Relaxed structures from a DFT study of Br on F's site in YF3 (Pnma)

They can include metastable forms and reference structures, such as a clean host or a free molecule. Learned potentials proposed many of the starting structures, and made any amorphous part.

A periodic cell (BrF71Y24, charge -3, net moment 1 μB), relaxed in HSE06 with forces of up to 0.28 eV/Å left:
96
Lattice="6.3732 -6.8609 4.3766 -6.3732 -6.8609 -4.3766 6.3732 0 -8.7532" pbc="T T T"
F 2.069 -6.479 -11.533
Y 2.354 -8.543 -10.709
F 1.007 -7.307 -9.264
Br 3.272 -5.228 -9.331
Y 5.549 -1.682 -9.058
Y 5.521 -8.595 -9.04
Y 0.748 -5.181 -8.454
F 3.346 -8.584 -8.332
F 5.277 -10.732 -8.19
F -1.129 -6.443 -8.233
F 5.436 -3.794 -8.121
F 5.452 -6.501 -8.038
F 2.139 -10.697 -7.156
F 8.465 -10.629 -7.208
F 8.449 -6.4 -7.111
F 2.158 -3.882 -7.062
F 8.474 -3.835 -7.142
F 0.165 -8.58 -6.978
F 2.203 -6.478 -7.034
F 6.496 -1.671 -6.958
F 6.496 -8.639 -6.946
Y 3.973 -12.014 -6.84
Y 4.095 -5.151 -6.703
Y -2.176 -5.037 -6.549
F 0.091 -5.339 -6.38
Y 2.36 -8.59 -6.278
Y 8.674 -8.554 -6.323
Y 2.326 -1.705 -6.31
F 6.169 -12.023 -6.17
F 6.236 -5.111 -6.075
F 4.228 -9.884 -6.008
F -2.091 -7.304 -5.962
F 4.275 -7.326 -5.991
F 4.233 -2.98 -5.995
F 4.211 -0.435 -6.041
F 2.9 -12.003 -4.954
F 1.11 -2.991 -4.988
F 1.042 -9.906 -4.939
F 7.392 -9.873 -4.922
F 1.083 -7.372 -4.911
F 7.39 -7.294 -4.944
F 7.409 -2.978 -4.929
F -5.318 -7.296 -4.849
F -3.557 -5.204 -4.835
F 9.362 -5.153 -4.788
F 3.106 -5.172 -4.741
Y -0.815 -8.62 -4.624
Y 5.525 -8.598 -4.619
Y 5.523 -1.698 -4.638
Y 0.825 -5.123 -4.239
Y 0.868 -12.089 -4.055
Y 7.2 -5.131 -4.082
F -3.066 -8.637 -4.026
F 9.713 -8.584 -3.983
F 3.294 -8.543 -4.044
F 3.367 -1.713 -3.955
F -1.034 -10.735 -3.821
F 5.307 -10.736 -3.831
F -0.931 -6.56 -3.804
F 5.331 -6.429 -3.835
F 11.645 -6.44 -3.84
F 5.325 -3.858 -3.832
Y -2.12 -4.739 -3.128
F -0.213 -3.6 -3.056
F 8.501 -6.445 -2.789
F 2.24 -13.276 -2.712
F 2.176 -10.727 -2.736
F 6.597 -8.586 -2.688
F 2.112 -6.41 -2.716
F 2.26 -3.843 -2.749
F 0.182 -8.656 -2.609
F 0.187 -1.369 -2.507
Y 4.03 -5.167 -2.428
F 4.222 -9.644 -1.885
Y 2.322 -8.537 -1.95
Y 2.371 -1.674 -1.928
F -0.174 -12.05 -1.759
F 6.256 -5.142 -1.813
F -2.078 -7.574 -1.748
F 4.208 -7.242 -1.656
F -2.129 -2.79 -1.741
F -2.177 -9.979 -1.617
F -0.214 -5.408 -1.641
F 4.286 -3.003 -1.643
F 0.98 -9.893 -0.581
F 1.032 -2.984 -0.626
F 1.036 -7.355 -0.529
F 7.479 -7.298 -0.542
F 3.024 -5.124 -0.389
Y 5.417 -8.899 -0.12
Y 0.814 -5.154 0.2
Y 0.769 -12.022 0.332
F 3.187 -8.453 0.339
F 5.289 -6.384 0.519
Y 3.996 -5.155 1.873
F 4.159 -7.221 2.743

A periodic cell (BrF71Y24, charge -4), relaxed in HSE06:
96
Lattice="6.3732 -6.8609 4.3766 -6.3732 -6.8609 -4.3766 6.3732 0 -8.7532" pbc="T T T"
F 2.014 -6.515 -11.499
Y 2.353 -8.563 -10.705
Br 3.306 -5.218 -9.359
F 1.065 -7.358 -9.251
Y 5.531 -1.706 -9.088
Y 5.54 -8.607 -9.048
Y 0.771 -5.224 -8.464
F 3.366 -8.601 -8.312
F 5.257 -10.749 -8.187
F -1.039 -6.535 -8.233
F 5.465 -6.493 -8.062
F 5.447 -3.808 -8.135
F 8.408 -10.632 -7.217
F 8.467 -3.821 -7.163
F 2.131 -10.707 -7.14
F 2.202 -3.884 -7.074
F 0.186 -8.628 -6.985
F 6.517 -8.647 -7.012
F 2.217 -6.489 -7.044
F 8.387 -6.335 -7.041
F 6.49 -1.694 -6.956
Y 3.982 -12.01 -6.819
Y 4.09 -5.175 -6.711
F 0.115 -5.25 -6.381
Y 2.351 -8.588 -6.261
Y 8.622 -8.527 -6.283
Y 2.391 -1.721 -6.263
F 6.193 -12.069 -6.202
F 4.219 -9.874 -6.004
F -2.068 -7.302 -5.974
F 4.302 -7.335 -5.965
F 6.196 -5.108 -6.036
F 4.272 -3.004 -5.99
F 4.24 -0.435 -6.021
F 2.876 -12.007 -4.965
F 1.095 -2.987 -4.983
F 1.013 -9.906 -4.928
F 7.341 -9.881 -4.914
F 1.007 -7.325 -4.947
F 7.307 -7.296 -4.934
F 7.418 -3.019 -4.928
F -5.361 -7.317 -4.846
F -3.589 -5.443 -4.83
F 9.339 -5.138 -4.784
F 3.076 -5.153 -4.748
Y -0.829 -8.597 -4.586
Y 5.556 -1.724 -4.631
Y 5.437 -8.657 -4.468
Y 0.78 -5.116 -4.172
F 3.159 -8.517 -4.102
Y 7.185 -5.164 -4.057
Y 0.87 -12.077 -4.048
F 5.292 -10.909 -3.996
F -3.081 -8.621 -4.026
F 9.719 -8.6 -3.966
F 3.368 -1.732 -3.97
F -1.053 -10.73 -3.809
F 5.281 -6.451 -3.775
F 11.626 -6.459 -3.831
F 5.317 -3.875 -3.808
F -0.989 -6.555 -3.745
Y -2.239 -4.684 -3.239
F -0.381 -3.529 -3.125
F 8.544 -6.455 -2.798
F 2.219 -13.278 -2.737
F 2.23 -10.715 -2.743
F 6.771 -8.512 -2.716
F 2.174 -6.416 -2.707
F 2.211 -3.82 -2.744
F 0.209 -8.679 -2.583
F 0.191 -1.369 -2.525
F 4.591 -9.417 -2.381
Y 3.995 -5.157 -2.423
Y 4.222 -11.726 -2.064
Y 2.374 -1.631 -1.926
F -0.177 -12.048 -1.751
Y 2.421 -8.67 -1.827
F 6.252 -5.154 -1.803
F -2.19 -2.772 -1.773
F -2.083 -7.594 -1.739
F -0.075 -5.359 -1.725
F -2.183 -9.995 -1.617
F 4.226 -7.225 -1.563
F 4.265 -2.999 -1.631
F 0.955 -9.942 -0.579
F 7.483 -7.279 -0.56
F 1.03 -2.98 -0.639
F 1.062 -7.374 -0.525
F 3.034 -5.127 -0.365
Y 5.404 -8.822 -0.241
Y 0.822 -5.159 0.175
Y 0.746 -12.053 0.342
F 3.249 -8.205 0.536
F 5.32 -6.365 0.542
Y 3.981 -5.17 1.881
F 4.143 -7.191 2.803

A periodic cell (BrF71Y24, charge -2), relaxed in HSE06:
96
Lattice="6.3732 -6.8609 4.3766 -6.3732 -6.8609 -4.3766 6.3732 0 -8.7532" pbc="T T T"
F 2.102 -6.53 -11.588
Y 2.354 -8.559 -10.696
Br 3.22 -5.141 -9.285
F 1.01 -7.288 -9.249
Y 5.524 -8.586 -9.038
Y 5.523 -1.707 -9.035
Y 0.72 -5.148 -8.357
F 3.338 -8.567 -8.342
F 5.256 -10.719 -8.189
F -1.109 -6.451 -8.17
F 5.443 -6.479 -8.1
F 5.445 -3.815 -8.098
F 8.479 -10.628 -7.213
F 2.142 -10.705 -7.147
F 8.476 -6.429 -7.136
F 8.476 -3.864 -7.136
F 0.149 -8.61 -6.962
F 2.151 -6.438 -7.008
F 2.148 -3.858 -7.005
F 6.509 -8.625 -6.945
F 6.508 -1.669 -6.941
Y 3.978 -12.008 -6.818
Y 4.095 -5.148 -6.678
Y -2.292 -5.149 -6.631
Y 2.366 -8.569 -6.291
Y 8.727 -8.596 -6.32
Y 2.364 -1.727 -6.289
F -0.014 -5.15 -6.243
F 6.168 -12.008 -6.127
F 6.256 -5.148 -6.09
F 4.223 -9.868 -6.006
F -2.135 -7.35 -5.98
F 4.261 -7.323 -6.004
F 4.26 -2.973 -6.004
F 4.222 -0.428 -6.006
F 2.928 -12.009 -4.912
F 1.087 -9.927 -4.949
F 7.381 -9.868 -4.874
F 1.09 -7.388 -4.931
F 7.43 -7.313 -4.928
F 7.43 -2.982 -4.928
F 1.086 -2.909 -4.928
F 9.373 -5.146 -4.791
Y -0.798 -8.709 -4.699
F 3.186 -5.148 -4.686
Y 5.547 -8.59 -4.645
Y 5.547 -1.705 -4.647
Y 0.876 -12.009 -4.061
Y 7.213 -5.147 -4.086
F -3.065 -8.669 -4.024
F 3.359 -8.571 -3.971
F 9.711 -8.589 -3.961
Y 0.654 -5.147 -4.045
F 3.357 -1.725 -3.972
F -1.054 -10.766 -3.854
F 5.264 -10.706 -3.792
F -0.927 -6.815 -3.753
F 5.356 -6.441 -3.844
F 11.63 -6.436 -3.81
F 5.356 -3.855 -3.845
F -0.936 -3.486 -3.753
Y -2.208 -5.155 -3.096
F 8.515 -6.451 -2.77
F 2.189 -13.301 -2.75
F 2.189 -10.717 -2.749
F 2.114 -6.443 -2.727
F 2.114 -3.853 -2.726
F 0.21 -8.747 -2.618
F 6.523 -8.547 -2.586
F 0.211 -1.551 -2.619
Y 3.98 -5.148 -2.518
Y 2.339 -8.588 -1.926
Y 2.338 -1.708 -1.926
F -0.187 -12.007 -1.77
F -0.143 -5.147 -1.796
F 6.217 -5.147 -1.799
F -2.096 -7.479 -1.709
F 4.227 -7.255 -1.697
F 4.226 -3.041 -1.697
F -2.093 -2.807 -1.708
F -2.174 -9.934 -1.636
F 4.237 -9.808 -1.602
F 1.021 -7.317 -0.589
F 7.458 -7.23 -0.573
F 1.022 -2.976 -0.587
F 2.701 -12.008 -0.52
F 0.988 -9.867 -0.546
F 0.986 -0.427 -0.547
F 3.029 -5.147 -0.416
Y 5.573 -8.45 -0.319
Y 0.826 -5.147 0.202
Y 0.734 -12.007 0.358
F 3.307 -8.485 0.352
F 5.319 -6.391 0.525
Y 3.984 -5.147 1.903
F 4.198 -7.217 2.744

A periodic cell (BrF71Y24, charge +4), relaxed in DD-RSH-CAM with forces of up to 0.20 eV/Å left:
96
Lattice="6.3732 -6.8609 4.3766 -6.3732 -6.8609 -4.3766 6.3732 0 -8.7532" pbc="T T T"
F 2.185 -6.381 -11.355
Y 2.332 -8.61 -10.474
F 4.219 -7.305 -10.163
Br 3.558 -4.194 -9.709
F 0.993 -7.3 -9.077
Y 5.551 -8.613 -8.921
Y 5.59 -1.463 -8.894
F 2.892 -5.619 -8.602
F 4.862 -4.028 -8.463
F 3.3 -8.576 -8.256
Y 0.603 -5.178 -8.305
F -1.191 -6.483 -8.165
F 5.371 -13.204 -8.123
F 5.359 -10.732 -8.12
F 5.431 -6.4 -8.052
F 8.572 -3.756 -7.191
F 8.456 -6.304 -7.07
F 2.124 -10.779 -7.011
F 6.538 -8.593 -6.893
F 2.129 -4.005 -6.943
F 6.537 -1.691 -6.882
F 8.79 -10.734 -6.817
F 0.133 -8.537 -6.769
Y 4.014 -12.023 -6.739
Y 4.091 -5.283 -6.487
Y 2.396 -8.71 -6.254
Y 8.61 -8.312 -6.275
Y 2.314 -1.717 -6.301
F 1.931 -6.481 -6.179
F -0.28 -5.115 -6.245
F 6.2 -4.986 -6.105
F 4.263 -3.021 -6.079
F 6.227 -12.014 -6.042
F 4.246 -9.906 -5.99
F 4.256 -7.399 -6.003
F 4.216 -0.484 -6.038
F -2.309 -7.349 -5.926
F -5.26 -7.295 -4.854
F 7.341 -7.257 -4.858
F 0.985 -2.931 -4.881
F 7.397 -9.884 -4.818
F 1.056 -9.824 -4.831
Y -0.907 -8.878 -4.781
F -3.376 -5.24 -4.762
F 7.4 -2.98 -4.808
F 2.981 -12.033 -4.719
F 9.35 -5.128 -4.72
Y 5.506 -8.617 -4.56
F 3.217 -4.954 -4.561
Y 5.484 -1.747 -4.617
Y 1.022 -5.061 -4.369
F -0.343 -6.812 -4.26
Y 0.774 -12.095 -4.102
F 3.249 -8.611 -4.034
F 9.737 -8.637 -4.024
Y 7.182 -5.128 -4.018
F 3.277 -1.778 -4.028
F -1.026 -4.227 -3.906
F -1.096 -10.819 -3.819
F 5.197 -10.737 -3.812
F 5.273 -6.405 -3.844
F 5.332 -3.804 -3.701
F -2.684 -8.208 -3.622
Y -2.045 -6.052 -3.161
F 2.08 -6.5 -2.945
F 2.05 -13.335 -2.748
F 2.023 -10.792 -2.689
F 8.513 -6.454 -2.698
F 1.963 -3.936 -2.676
F 6.478 -8.614 -2.557
F 0.038 -1.672 -2.583
Y 3.874 -12.021 -2.501
F 0.065 -8.669 -2.542
Y 3.974 -5.212 -2.414
Y 2.182 -1.748 -2.099
Y 2.234 -8.622 -2.001
F -0.328 -5.413 -1.803
F -0.198 -12.037 -1.675
F 4.113 -7.354 -1.655
F 6.154 -5.133 -1.744
F -1.925 -2.887 -1.705
F 4.089 -9.884 -1.587
F 3.962 -3.046 -1.567
F -2.169 -9.862 -1.515
F 1.066 -7.354 -0.529
F 7.343 -7.324 -0.545
F 2.961 -5.229 -0.455
F 0.777 -3.013 -0.507
F 1.111 -9.881 -0.389
Y 5.425 -8.566 -0.273
Y 0.881 -5.199 0.125
Y 0.831 -11.977 0.318
F 3.367 -8.565 0.599
F 5.26 -6.442 0.581
Y 4.006 -5.095 2.031
F 4.178 -7.223 2.842

A periodic cell (BrF71Y24, charge +3, net moment 1 μB), relaxed in DD-RSH-CAM:
96
Lattice="6.3732 -6.8609 4.3766 -6.3732 -6.8609 -4.3766 6.3732 0 -8.7532" pbc="T T T"
F 2.174 -6.387 -11.35
Y 2.332 -8.609 -10.481
F 4.237 -7.306 -10.179
Br 3.519 -4.342 -9.633
F 0.986 -7.294 -9.068
Y 5.539 -8.609 -8.916
Y 5.584 -1.577 -8.876
F 2.885 -5.744 -8.546
F 3.297 -8.574 -8.261
Y 0.597 -5.153 -8.317
F -1.186 -6.467 -8.157
F 5.311 -3.85 -8.179
F 5.368 -13.25 -8.122
F 5.351 -10.742 -8.114
F 5.424 -6.376 -8.064
F 8.569 -3.778 -7.162
F 8.464 -6.345 -7.098
F 2.135 -10.775 -7.006
F 8.533 -10.638 -7.008
F 6.499 -8.573 -6.888
F 2.15 -4.038 -6.942
F 6.562 -1.681 -6.857
F 0.112 -8.547 -6.774
Y 4.022 -12.032 -6.747
Y 4.196 -5.189 -6.536
Y 8.618 -8.41 -6.322
F -0.29 -5.075 -6.267
Y 2.323 -1.713 -6.297
Y 2.396 -8.694 -6.248
F 1.823 -6.53 -6.106
F 6.192 -12.032 -6.028
F 4.248 -9.882 -6.002
F -2.311 -7.351 -5.954
F 4.231 -7.338 -6.008
F 6.264 -5.058 -6.007
F 4.246 -2.993 -5.995
F 4.22 -0.472 -6.009
F -5.294 -7.293 -4.864
F 7.386 -7.297 -4.856
F 1.008 -2.936 -4.903
F 7.364 -9.89 -4.795
F 1.041 -9.826 -4.848
Y -0.919 -8.859 -4.761
F -3.372 -5.249 -4.781
F 7.408 -2.978 -4.792
F 2.97 -12.033 -4.722
F 9.37 -5.14 -4.696
Y 5.509 -8.591 -4.578
F 3.256 -5.011 -4.602
Y 5.493 -1.736 -4.583
Y 1.048 -5.074 -4.411
F -0.391 -6.765 -4.271
Y 0.753 -12.088 -4.085
F 9.739 -8.659 -3.953
F 3.244 -8.602 -4.044
Y 7.202 -5.149 -3.99
F 3.281 -1.748 -4.011
F -1.009 -4.183 -3.941
F -1.121 -10.821 -3.815
F 5.174 -10.726 -3.831
F 5.31 -6.428 -3.809
F 5.339 -3.816 -3.694
F -2.698 -8.177 -3.627
Y -2.057 -5.977 -3.136
F 2.08 -6.501 -2.955
F 2.035 -13.323 -2.746
F 2.022 -10.777 -2.707
F 8.515 -6.455 -2.676
F 2.013 -3.937 -2.744
F 0.076 -8.645 -2.62
F 6.476 -8.624 -2.556
F 0.021 -1.718 -2.598
Y 3.862 -12.014 -2.514
Y 3.971 -5.206 -2.424
Y 2.176 -1.741 -2.091
Y 2.231 -8.605 -1.993
F -0.299 -5.375 -1.834
F -0.208 -12.034 -1.693
F 4.122 -7.35 -1.669
F 6.157 -5.136 -1.733
F -2.063 -2.938 -1.692
F 4.084 -9.885 -1.61
F 3.972 -3.04 -1.567
F -2.168 -9.866 -1.519
F 1.026 -7.34 -0.554
F 0.972 -2.957 -0.565
F 1.037 -9.863 -0.479
F 7.332 -7.324 -0.537
F 2.949 -5.219 -0.476
Y 5.427 -8.592 -0.28
Y 0.856 -5.147 0.129
Y 0.831 -11.972 0.341
F 3.346 -8.552 0.513
F 5.249 -6.456 0.585
Y 3.997 -5.141 2.042
F 4.165 -7.281 2.848

A periodic cell (BrF71Y24, charge +2), relaxed in DD-RSH-CAM with forces of up to 0.16 eV/Å left:
96
Lattice="6.3732 -6.8609 4.3766 -6.3732 -6.8609 -4.3766 6.3732 0 -8.7532" pbc="T T T"
F 2.201 -6.401 -11.548
Y 2.268 -8.624 -10.712
F 4.135 -7.024 -10.187
F 0.945 -7.288 -9.297
Br 3.41 -5.66 -9.038
Y 5.504 -1.732 -8.968
Y 5.593 -8.629 -8.921
Y 0.583 -5.229 -8.38
F 3.359 -8.492 -8.314
F 5.341 -10.737 -8.184
F -1.191 -6.467 -8.198
F 5.44 -3.928 -8.057
F 5.637 -6.521 -7.964
F 2.757 -4.312 -7.872
F 8.556 -3.856 -7.158
F 2.159 -10.695 -7.075
F 8.486 -10.716 -7.092
F 8.574 -6.438 -7.149
F 0.085 -8.577 -6.968
F 6.557 -8.679 -6.876
F 1.919 -6.411 -6.946
F 6.492 -1.741 -6.943
Y 4.042 -11.965 -6.789
Y 4.453 -5.17 -6.362
Y 2.295 -8.554 -6.285
Y 8.725 -8.551 -6.263
F -0.243 -5.134 -6.243
F 6.179 -12.014 -6.095
F 6.528 -5.105 -6.066
F 4.219 -9.834 -6.025
F -2.263 -7.28 -6.01
F 4.206 -7.324 -6.025
F 4.104 -2.991 -6.024
F 4.245 -0.423 -6.018
F 1.196 -3.12 -5.214
F 0.967 -9.857 -4.94
F 0.984 -7.345 -4.851
F 7.428 -7.329 -4.869
F 7.415 -2.957 -4.873
F 2.982 -12.004 -4.764
F 7.384 -9.936 -4.769
F -3.384 -5.061 -4.832
Y -0.907 -8.587 -4.656
F 3.048 -5.17 -4.721
F 9.418 -5.116 -4.749
Y 5.528 -8.607 -4.637
Y 5.489 -1.726 -4.623
Y 0.879 -5.175 -4.189
Y 0.771 -11.976 -4.129
F 3.31 -8.56 -4.011
F 5.3 -6.359 -3.981
Y 7.28 -5.125 -4.014
F 5.278 -3.908 -3.974
F -0.903 -3.781 -4.015
F 3.287 -1.678 -4.014
F -3.02 -8.552 -3.902
F 9.69 -8.589 -3.943
F -1.079 -6.378 -3.919
F -1.096 -10.72 -3.824
F 5.207 -10.743 -3.845
F 11.701 -6.421 -3.789
Y -2.314 -4.912 -2.877
F 2.056 -10.707 -2.768
F 2.103 -3.86 -2.792
F 2.046 -13.257 -2.742
F 2.107 -6.395 -2.74
F 8.552 -6.372 -2.691
F 0.167 -1.724 -2.728
F 0.048 -8.543 -2.565
F 6.494 -8.524 -2.585
Y 3.888 -11.997 -2.515
Y 3.991 -5.132 -2.462
Y 2.278 -8.57 -2.007
Y 2.273 -1.706 -1.99
Y 8.732 -8.436 -1.9
F -0.238 -5.119 -1.87
F 6.192 -5.139 -1.859
F -0.204 -11.991 -1.759
F 4.143 -9.833 -1.682
F 4.179 -7.282 -1.7
F 4.177 -2.978 -1.692
F -2.178 -9.733 -1.595
F -2.148 -3.025 -1.625
F 1.074 -7.336 -0.581
F 7.384 -7.27 -0.568
F 1 -2.977 -0.591
F 0.984 -0.458 -0.554
F 1.035 -9.87 -0.543
F 3.038 -5.129 -0.463
Y 5.506 -8.503 -0.359
Y 0.915 -5.154 0.151
Y 0.789 -12.033 0.261
F 3.418 -8.633 0.472
F 5.296 -6.395 0.521
Y 4.023 -5.142 1.967
F 4.235 -7.311 2.784

A periodic cell (BrF71Y24, charge +1, net moment 1 μB), relaxed in DD-RSH-CAM with forces of up to 0.41 eV/Å left:
96
Lattice="6.3732 -6.8609 4.3766 -6.3732 -6.8609 -4.3766 6.3732 0 -8.7532" pbc="T T T"
F 2.154 -6.418 -11.576
Y 2.332 -8.578 -10.714
F 1.038 -7.233 -9.252
Br 3.253 -5.147 -9.146
Y 5.528 -8.576 -9.017
Y 5.527 -1.719 -9.017
F 3.364 -8.501 -8.335
Y 0.633 -5.147 -8.286
F 5.316 -10.733 -8.185
F -1.134 -6.442 -8.189
F 5.425 -6.441 -8.093
F 5.425 -3.854 -8.093
F 8.528 -10.737 -7.199
F 2.179 -10.724 -7.102
F 8.514 -6.431 -7.146
F 8.514 -3.864 -7.146
F 6.542 -8.616 -6.962
F 0.152 -8.545 -6.956
F 2.183 -6.396 -7.013
F 2.183 -3.899 -7.013
F 6.542 -1.678 -6.962
Y 4.04 -12.008 -6.785
Y 4.213 -5.147 -6.491
Y 2.359 -8.574 -6.29
Y 8.706 -8.578 -6.337
Y 2.359 -1.72 -6.29
F -0.2 -5.147 -6.195
F 6.167 -12.008 -6.069
F 6.33 -5.147 -6.068
F 4.23 -9.843 -6.008
F -2.217 -7.288 -6.031
F 4.257 -7.311 -5.963
F 4.257 -2.984 -5.963
F 4.23 -0.451 -6.008
F 1.023 -9.867 -4.951
F 7.412 -9.922 -4.875
F 1.087 -7.308 -4.913
F 7.435 -7.343 -4.905
F -3.391 -5.147 -4.872
F 1.087 -2.986 -4.913
F 7.435 -2.951 -4.905
F 3.007 -12.008 -4.757
F 9.398 -5.147 -4.789
Y -0.839 -8.605 -4.692
Y 5.548 -8.589 -4.623
F 3.089 -5.147 -4.642
Y 5.548 -1.706 -4.623
Y 0.794 -12.008 -4.127
Y 0.901 -5.147 -4.119
Y 7.264 -5.147 -4.061
F 9.738 -8.654 -3.958
F -3.012 -8.569 -3.972
F 3.344 -8.58 -3.972
F -0.98 -6.448 -3.986
F -0.98 -3.847 -3.986
F 3.344 -1.714 -3.972
F -1.062 -10.735 -3.844
F 5.239 -10.713 -3.813
F 5.356 -6.413 -3.846
F 11.69 -6.423 -3.808
F 5.356 -3.881 -3.846
Y -2.304 -5.147 -2.937
F 2.079 -13.286 -2.757
F 2.079 -10.731 -2.757
F 2.147 -6.414 -2.714
F 8.553 -6.432 -2.726
F 2.147 -3.881 -2.714
F 0.135 -8.569 -2.634
F 6.525 -8.61 -2.58
F 0.135 -1.725 -2.634
Y 3.917 -12.008 -2.524
Y 4.049 -5.147 -2.42
Y 2.316 -8.577 -1.96
Y 2.317 -1.718 -1.96
F -0.194 -5.147 -1.914
F -0.211 -12.008 -1.774
F 6.229 -5.147 -1.797
F 4.156 -9.867 -1.655
F 4.22 -7.303 -1.665
F -2.165 -7.249 -1.671
F -2.165 -3.045 -1.671
F 4.221 -2.991 -1.665
F -2.175 -9.833 -1.627
F 1 -9.855 -0.571
F 1.018 -7.304 -0.581
F 7.396 -7.289 -0.575
F 1.018 -2.99 -0.581
F 1 -0.44 -0.572
F 3.036 -5.147 -0.417
Y 5.535 -8.55 -0.315
Y 0.765 -12.008 0.25
Y 0.865 -5.147 0.185
F 3.361 -8.586 0.404
F 5.312 -6.42 0.532
Y 3.999 -5.147 1.928
F 4.198 -7.322 2.749

A periodic cell (BrF71Y24), relaxed in DD-RSH-CAM with forces of up to 0.17 eV/Å left:
96
Lattice="6.3732 -6.8609 4.3766 -6.3732 -6.8609 -4.3766 6.3732 0 -8.7532" pbc="T T T"
F 2.163 -6.441 -11.595
Y 2.353 -8.551 -10.685
F 0.982 -7.28 -9.248
Br 3.192 -5.148 -9.138
Y 5.529 -8.562 -9.022
Y 5.53 -1.733 -9.022
F 3.352 -8.51 -8.353
Y 0.658 -5.147 -8.297
F 5.324 -10.733 -8.183
F -1.144 -6.442 -8.184
F 5.478 -6.458 -8.096
F 5.478 -3.836 -8.096
F 8.537 -10.714 -7.218
F 2.169 -10.724 -7.109
F 8.514 -6.429 -7.139
F 8.514 -3.865 -7.138
F 0.138 -8.555 -6.951
F 6.557 -8.619 -6.971
F 6.558 -1.676 -6.971
F 2.083 -6.413 -6.917
F 2.086 -3.882 -6.916
Y 4.035 -12.008 -6.8
Y 4.153 -5.147 -6.604
Y 2.343 -8.568 -6.296
Y 8.725 -8.603 -6.309
Y 2.343 -1.726 -6.295
F -0.227 -5.147 -6.18
F 6.164 -12.008 -6.079
F 6.28 -5.147 -6.061
F 4.218 -9.843 -6.013
F -2.205 -7.295 -6.019
F 4.241 -7.309 -5.984
F 4.242 -2.986 -5.984
F 4.218 -0.451 -6.013
F 1.02 -9.878 -4.953
F 7.356 -9.875 -4.871
F 1.065 -7.343 -4.875
F 7.431 -7.326 -4.911
F 1.064 -2.952 -4.875
F 7.431 -2.968 -4.91
F 3.002 -12.008 -4.775
F -3.372 -5.147 -4.846
F 9.397 -5.147 -4.779
Y -0.846 -8.607 -4.662
F 3.104 -5.147 -4.669
Y 5.539 -8.575 -4.636
Y 5.539 -1.719 -4.635
Y 0.804 -12.008 -4.12
Y 0.918 -5.147 -4.148
Y 7.251 -5.147 -4.081
F -3.033 -8.597 -3.992
F 3.345 -8.58 -3.969
F 9.726 -8.645 -3.975
F -0.976 -6.432 -3.976
F -0.976 -3.862 -3.975
F 3.344 -1.715 -3.969
F -1.059 -10.739 -3.834
F 5.229 -10.713 -3.808
F 5.359 -6.421 -3.828
F 11.697 -6.423 -3.806
F 5.358 -3.874 -3.828
F 2.1 -13.285 -2.754
F 2.1 -10.731 -2.754
Y -2.29 -5.148 -2.834
F 2.161 -6.414 -2.729
F 8.543 -6.432 -2.733
F 2.161 -3.88 -2.729
F 0.17 -8.602 -2.641
F 6.512 -8.601 -2.575
F 0.17 -1.693 -2.642
Y 3.928 -12.008 -2.496
Y 4.046 -5.147 -2.435
Y 2.327 -8.573 -1.949
F -0.158 -5.147 -1.909
Y 2.327 -1.721 -1.948
F -0.194 -12.008 -1.773
F -2.063 -7.371 -1.789
F 6.219 -5.147 -1.784
F -2.064 -2.923 -1.788
F 4.228 -7.299 -1.661
F 4.228 -2.996 -1.661
F -2.174 -9.873 -1.614
F 4.169 -9.86 -1.642
F 1.001 -9.859 -0.579
F 1.036 -7.307 -0.6
F 7.393 -7.277 -0.577
F 1.036 -2.988 -0.601
F 1.001 -0.435 -0.579
F 3.041 -5.147 -0.42
Y 5.528 -8.549 -0.286
Y 0.861 -5.147 0.195
Y 0.785 -12.008 0.263
F 3.34 -8.559 0.385
F 5.314 -6.417 0.542
Y 3.997 -5.147 1.935
F 4.199 -7.282 2.763
